formula & space group & system & expt. & functional & remark & result \\
\hline
tetragonal FePt$_2$Zn & No. 123 & - & - & PBEsol & - & formation energy -0.38 eV per atom \\
Lu2PtAl3 & R-3m & - & - & PBEsol & - & near-Fermi-level density of states (DOS, window half-width ≈ 0.2 eV) 0.581 states/eV per atom; Hill shear modulus 66.73 GPa; Young's modulus E in the Hill approximation 167.1 GPa; elastic stiffness constant C$_{11}$ 197.1 GPa; elastic stiffness constant C$_{12}$ 65.28 GPa; elastic stiffness constant C$_{13}$ 67.60 GPa \\
delafossite copper indium oxide & No. 166 & ε_[11-20] = +0.75%, uniaxial & - & PBEsol & - & E(ε) − E(0) 0.307 meV/atom; uniaxial tensile stress (negative in compression) 0.960 GPa \\
9R-barium ruthenium trioxide & - & - & highest zone-centre phonon 625 cm⁻¹ (9-layer polytype, single crystal, 300 K, Raman scattering) & PBEsol & without LO-TO splitting & maximum zone-center phonon frequency (no LO-TO splitting) 671 cm-1 \\
tetragonal CaTiPt$_2$Sn & No. 119 & same cell size and shape as CaTiPt$_2$Al & - & OFR2 & - & near-Fermi-level density of states (DOS, window half-width ≈ 0.2 eV) 0.667 states/eV per atom \\
orthorhombic Zn$_2$Cd$_3$SSe$_4$ & No. 44 & - & - & PET-MAD-S 1.6 (machine-learned potential) & - & Hill shear modulus 19.83 GPa; Young's modulus E in the Hill approximation 53.08 GPa; ν (Hill average) 0.339; v$_L$ (polycrystal) 3.914 km s⁻¹; transverse acoustic velocity v$_T$ in polycrystalline form 1.934 km s⁻¹; Debye temperature (elastic) 219.4 K \\
C4N6 & Cmce & - & a = 6.675, b = 9.034, c = 9.428 Å (150 K, diffraction, on the paper's own axes) & r2SCAN+D3(BJ) & doubtful & lattice parameter a 6.521 Å \\
rhombohedral BaSrF$_2$ & No. 166 & (0001)-plane biaxial strain: +3% & - & r2SCAN+SOC & - & mean atomic volume 29.5 Å³/atom \\
Ni4Mg3In5 & P-43m & - & - & SOGGA & - & formation energy -0.08 eV per atom \\
monoclinic TiReSn$_2$S$_8$ & No. 12 & - & - & PET-MAD-S 1.6 (machine-learned potential) & - & Hill shear modulus 26.14 GPa; Young's modulus E in the Hill approximation 65.38 GPa; ν (Hill average) 0.250; v$_L$ (polycrystal) 4.146 km s⁻¹; transverse acoustic velocity v$_T$ in polycrystalline form 2.392 km s⁻¹; Debye temperature (elastic) 282.0 K \\
trigonal Ca$_3$FeNb$_2$O$_9$ & No. 164 & - & - & AM05+SOC & - & net magnetic moment μ 0.12 μ_B/atom \\
orthorhombic Zn$_2$SSe & No. 26 & - & - & PET-OMat-S+D3(BJ) (machine-learned potential) & - & mean atomic volume 21.0 Å³/atom \\